We ran DFT (PBE) on PtTi (P4/mmm) and found that its DOS near E_F (about ±0.4 eV) is 1.128 states/eV per atom.
When Ni2SSe (P-6m2) is calculated with DFT (PBEsol), the DOS near E_F (about ±0.2 eV) is 0.622 states/eV per atom and the mean Fermi velocity ⟨v_F⟩ is 3.846 10⁵ m/s.
We ran HSE03 on NKN (KNaNb2O6) (R3m) and found that its calculated energy gap is 3.65 eV.
We ran PET-OMAD-S (machine-learned potential) on hexagonal indium mononitride (remark: without LO-TO splitting) and found that its highest-frequency Γ mode without LO–TO splitting is 555 1/cm. Measurements on InN (F-43m) find a highest zone-centre phonon of 457 cm⁻¹ (film, Raman scattering).
We ran DFT (PBEsol) on CaCdAsI (Pmm2) ([001] axis strained by +3%, remaining dimensions unchanged) and found that its calculated energy gap is 0.99 eV.
When YSc2Al2N5 (R3m) is calculated with PET-MAD-S 1.6+D3(BJ) (machine-learned potential), the frequency of the lowest Γ-point optical mode (negative values denote imaginary frequencies) is 122.1 1/cm.
We ran DFT (PBEsol) on CuCo2AlO4 (C2/m) and found that its mean atomic volume is 9.9 Å³ per atom.
We ran SevenNet-0 (machine-learned potential) on CuSn4AuBi4 (C2) and found that its mean atomic volume is 28.0 Å³ per atom.
We ran DFT (LDA) on orthorhombic perovskite barium metatitanate and found that its unit-cell parameter a is 3.923 Å, its lattice parameter b is 5.588 Å, its c-axis lattice parameter is 5.598 Å, its density is 6.311 g/cc, its mean NN distance is 2.064 Å and its minimum distance from Ti to its nearest neighbors is 1.874 Å. In the lab, BaTiO3 (Amm2) shows a = 3.99, b = 5.669, c = 5.682 Å (diffraction, on the paper's own axes). In the lab, BaTiO3 (phase II) shows a density of 6.02 g/cm³ (calculated density, as from X-ray cell).
We ran PET-OMat-S (machine-learned potential) on Ru2CoNiAl4 (R-3m) (remark: without LO-TO splitting) and found that its highest-frequency Γ mode without LO–TO splitting is 341 1/cm.
When MgSn3O4 (P4mm) is calculated with DFT (LDA), the electron band mass is 0.50 m₀.
When LiPd (P-6m2) (biaxial ε_∥ = +1.5%, (10-10) plane) is calculated with DFT (PBEsol) (remark: without LO-TO splitting), the highest-frequency Γ mode without LO–TO splitting is 394 1/cm.